DFT results

triclinic La2O9W2 (space group #2), Gd at the La position (site 1 of 2), 1 out of 4 / GGA-PBEsol / lattice parameter a 6.924 Å / b-axis length 7.189 Å / unit-cell edge length c 7.373 Å / ⟨d⟩ from the doped site to its 9 NNs 2.511 Å / relative change in mean atomic volume -1.060 %
orthorhombic Cu5MnPt2 (space group #55), neutral Pt on the Mn site, 32-site supercell, all Δμ = 0 relative to the elemental phases / GGA-PBEsol / ΔE_f 0.20 eV
Au3BaGe, (100)-oriented film, roughly 12 angstroms thick, using the ordered phase's crystallographic axes, outermost gold atoms replaced by silver / rev-vdW-DF2 / density of states within about 0.2 eV of the Fermi energy 0.475 states/eV per atom
rhombohedral CoRuSi2Ta2 (space group #166), neutral interstitial Ru, simulation box of 24 atoms / r²SCAN+SOC / density of states within about 0.4 eV of the Fermi energy 0.421 states/eV per atom
V3Mo (space group Cmcm), (110) surface, 14.6 Å film / r2SCAN meta-GGA / average nearest-neighbor distance ⟨d_NN⟩ 2.487 Å / film thickness (nucleus to nucleus) 13.22 Å / minimum interatomic distance 2.278 Å
trigonal PtS6SnZr (space group #156), Ta at the Zr position, 1 out of 4 / EV93 / calculated widest band gap in the vicinity of the Fermi level 0.459 eV / calculated ε(lowest unoccupied) − ε(highest occupied) 0.000 eV
triclinic Br16Ca3Ge3Na6Se2 (space group #1), middle one of the dopant pairs / DFT-LDA (remark: doubtful: it includes the strain energy of another functional's geometry) / binding energy E_b of the defect pair (negative for attraction) -1.353 eV
tetragonal Au2InNi (space group #123), neutral In on the Ni site, simulation box of 32 atoms / r²SCAN+rVV10 / density of states within about 0.4 eV of the Fermi energy 0.456 states/eV per atom
tetragonal CaCo4LaP4 (space group #123), neutral La on the Co site, 40-site supercell, all Δμ = 0 relative to the elemental phases / GGA-PBEsol / ΔE_f 4.02 eV
Ta2WCN2 (space group P3m1) / r2SCAN meta-GGA / lattice parameter a 2.930 Å / unit-cell edge length c 8.628 Å
monoclinic Ba2HfS8SnSr2 (space group #6) / GGA-PBEsol (remark: doubtful: the cell and its end members may not have kept one structure) / ΔE_mix vs. P21/m BaSrSnS4 and P21/m BaSrHfS4 0.562 meV atom⁻¹
tetragonal Ni2PtRh (space group #99), (110) face, 3.8 Å slab / GGA-PBEsol (remark: doubtful) / magnetic moment 0.62 μB per atom
tetragonal Ge4MnSe5 (space group #79), (110) face, 12.3 Å slab / HSE06 hybrid DFT / ionisation energy 4.69 eV
rhombohedral DyLiSe2 (space group #166) / HSE06 hybrid DFT / density of states within about 0.4 eV of the Fermi energy 0.539 states/eV per atom / spin polarization near E_F -98.50 % / largest single-site spin moment (m_max) 4.884 Bohr magnetons
Hg (space group P63/mmc), (0001) surface, 13.3 Å film / GGA-PBEsol (remark: doubtful) / vacuum work function 4.61 eV [measured: Hg (solid, R-3m): work function = 4.46 eV (polycrystal, 173 K, photoemission)]
rutile O2Sn / GGA-PBEsol / V/N 12.2 Å³/atom [measured: volume = 11.92 Å³/atom (diffraction)]